Experimentally, CdS (F-43m) has a highest zone-centre phonon of 246 cm⁻¹ (film, 4.1 nm, 100 K, in situ resonant Raman).
Q: What does GGA-PBEsol give for wurtzite cadmium monosulfide in P63mc, no. 186 (uniaxially strained by +2% along [0001]) (remark: without LO-TO splitting)?
A: The top zone-centre optical mode is 291 1/cm.

As measured, Li2O (Fm-3m) has a density of 2013 kg/m³ (298 K).
Task: estimate the GGA-PBEsol result for Li2O in P42/mnm.
Answer: lattice parameter along the a axis 4.288 Å, c 3.065 Å, crystallographic density Dx 1.760 g cm⁻³ and mean nearest-neighbour distance 1.890 Å

Task: estimate the r²SCAN result for CoNi3Si8 in Cmmm, no. 65.
Answer: formation energy from the elements -0.4 eV/atom

Q: What does PET-MAD-S 1.6 (machine-learned potential) give for TiRh2Sn in I4/mmm, no. 139?
A: The C44 is 64.63 GPa, the ν_VRH is 0.328, the polycrystalline longitudinal elastic wave velocity vl is 5.161 km/s, the vt (polycrystal) is 2.614 km/s and the Debye temperature from elastic constants is 349.3 K.

Task: estimate the r²SCAN result for YNi3Zn2 in Cmmm.
Answer: mean atomic volume 14 Å3/atom

Task: estimate the LDA result for Zr2S in P63/mmc, no. 194 (uniaxially strained by -1.5% along [0001]).
Answer: lowest optical phonon frequency at Γ (imaginary shown as negative) 79.08 1/cm

Task: estimate the TASK result for Cd5SSe2Te2 in R3m, no. 160.
Answer: average electron effective mass 0.16 m₀

Q: What does HSE give for Ca2ZnO2Br2 in C2/m, no. 12?
A: The formation energy from the elements is -2.3 eV/atom.

Q: What does optB86b-vdW give for Mg2LaAg in F-43m?
A: The formation energy from the elements is -0.2 eV/atom.

Q: What does TASK give for RbIn2TlSe4 in P-6m2?
A: The average electron effective mass is 0.34 m₀.

Q: What does GGA-PBEsol give for Si3GeN4 in Pm, no. 6?
A: The polycrystalline longitudinal elastic wave velocity vl is 8.183 km/s, the vt (polycrystal) is 4.767 km/s and the Debye temperature from elastic constants is 669.1 K.

Task: estimate the r2SCAN+rVV10 result for NbV3Ni2 in Fmm2, no. 42.
Answer: mean atomic volume 13 Å3/atom

Q: What does r²SCAN give for Ti4Ta4SiGe3 in Amm2, no. 38 ((100)-plane biaxial strain: -1.2%)?
A: The density of electronic states g(E) within roughly 0.4 eV on either side of the Fermi level is 0.556 states/eV per atom, the energy relative to the unstrained structure is 6.029 meV atom⁻¹ and the average in-plane stress (tensile positive) is -4.863 GPa.

Task: estimate the vdW-DF-C09 result for NaAg2AlF6 in Fm-3m, no. 225.
Answer: computed minimum vertical band gap 2.515 eV

Measurements on Al0.5In0.5P (alloy, F-43m) find a smallest direct gap of 2.61 eV (film, 6e+17 carriers per cm³, p-type cladding layer in laser structure, photoreflectance).
Q: What does DD-RSH-CAM give for InAlP2 in P-4m2, no. 115?
A: The computed minimum vertical band gap is 2.409 eV.

Task: estimate the GGA-PBEsol result for Rb2InBiI6 in R3, no. 146.
Answer: bulk elastic modulus 13 GPa